HISS+SOC predicts that the (010) MgHg₂SeTe₂ surface in Cm, #8 (6.8 Å thick film) has an electron affinity of 3.7 eV.
HSE12 predicts that a substitutional germanium impurity at the oxygen site in wurtzite beryllium oxide (1 out of 24) has a calculated widest gap near the Fermi level of 3.883 eV, a calculated gap between filled and empty levels of 2.257 eV, a net spin moment of the cell of 2 μB and a largest spin moment on one atom of 0.783 μB. In the lab, undoped BeO (wurtzite, P63mc) shows a band gap of 10.6 eV.
optB86b-vdW predicts that a thin (100)-oriented layer of Zn₂In₃ intermetallic (slab thickness of about 11 Å) has a work function of 4.2 eV.
r2SCAN+SOC gives a neutral tellurium vacancy (site 3 of 3) in a sheet of tantalum telluride Ta₂Te₃ (supercell of 30 atoms) a work function of 4.4 eV.
vdW-DF2 gives the (110) surface of TiNb in I4/mmm (8.2 Å film) (remark: doubtful: it includes the strain energy of another functional's geometry) a surface energy of 1.6 J/m2.
vdW-DF3-opt1 gives Ag3Cu2 in R-3m a density of states within about 0.2 eV of the Fermi level of 0.281 states/eV per atom.
PBEsol+DMFT gives the manganese hafnium fluoride MnHfF₆ in R-3, #148 a largest lasting moment of a d shell in the paramagnet of 4.915 μB and a largest instantaneous moment of a d shell of 4.923 μB.
GAM predicts that an atomically thin sheet of cobalt(II) hexafluoroantimonate in P-1, #2 (2-layer) has a largest spin moment on one atom of 2.730 μB.
r2SCAN+rVV10 predicts that CdSn₃At₈ in Pm, #6 has a hole mass (harmonic mean over directions) of 0.668 m_e, a shear modulus (Hill average) of 7.58 GPa, a Young's modulus (Hill average) of 19.70 GPa, an energy of mixing from CdAt2 and SnAt2 in the R-3m structure of 5.524 meV/atom and a Poisson's ratio (Hill average) of 0.299.
hybrid DFT (HSE06) predicts that the (110) face of scandium hafnium nitride ScHfN₂ in P4/mmm, #123 (4.5 Å thick film) (remark: doubtful: it includes the strain energy of another functional's geometry) has a surface energy of 1.6 J/m2.
DFT (r2SCAN) gives Sb substituting for S (site 1 of 2) in HgZn5S4Te2 in R3 (1 in 8) a lattice constant a of 7.071 Å, a lattice constant c of 20.10 Å, a mean distance from the doped site to its 4 nearest neighbours of 2.618 Å and a change in volume per atom of 3.064 %.
HISS predicts that the (110) face of V₅Mo₃ intermetallic in P4/mmm, #123 (10.7 Å thick film) has a density of states within about 0.2 eV of the Fermi level of 0.647 states/eV per atom.
hybrid DFT (HSE06) predicts that the (100) face of CaPd₂In₇ intermetallic in I4/mmm, #139 (6.9 Å thick film) has a density of states within about 0.2 eV of the Fermi level of 0.508 states/eV per atom.
DFT (PBEsol) gives Zn2SnPbAs2Sb2 in C2 a volume of 29 Å³/atom.
PET-OMat-S (machine-learned potential) predicts that a neutral silicon vacancy in trigonal potassium hexahydridosilicate (54-atom cell, chemical potentials of the pure elements) has a defect formation energy of 1.7 eV.
OFR2 gives CrMoRu₆Al₄ intermetallic in Amm2, #38 a volume of 13 Å³/atom.
HISS+SOC predicts that a thin (10-10)-oriented layer of YRhZn intermetallic (approximately 12 Å thick, indexed in the unit cell of the ordered structure) has a density of states within about 0.2 eV of the Fermi level of 0.300 states/eV per atom.
HSE12s predicts that the (100) face of Pd₄Au₃Sn intermetallic in I4/mmm, #139 (4.2 Å thick film) (remark: doubtful: it includes the strain energy of another functional's geometry) has a surface energy of 1.1 J/m2.
DFT (r2SCAN) gives a neutral antimony vacancy (next to 6 In and 2 Sb) in In₆AsSb₅ in Amm2, #38 (24-atom cell, chemical potentials of the pure elements) (remark: doubtful: it relaxed to a cell whose proportions differ from the given one's by over 8%) a defect formation energy of 0.6 eV.
HSE06+D3 gives aluminum thiophosphate in C2/m, #12 a volume of 21 Å³/atom. Experimentally, AlPS4 (P222) has a volume of 23.99 Å³/atom (diffraction).
BEEF-vdW predicts that Sr2B4SnPbS12 in P-1 (remark: doubtful) has a mean electron mass of 0.94 m_e.
hybrid DFT (HSE06) predicts that a substitutional cadmium impurity at the zinc site in Mg₃PtPd₂Zn₃ intermetallic in P-62m, #189 (1 out of 9) has a substitution energy of 0.1 eV.
PET-OMAD-S (machine-learned potential) predicts that a neutral antimony antisite on the tellurium site (site 2 of 3) in SbGaTe₃ in P-1, #2 (30-atom cell, chemical potentials of the pure elements) (remark: doubtful: it includes the strain energy of another functional's geometry) has a defect formation energy of 0.7 eV.
hybrid DFT (HSE06) gives YSc2Te4 in C2/m (remark: doubtful: it includes the strain energy of another functional's geometry) an energy of formation of -1.5 eV/atom.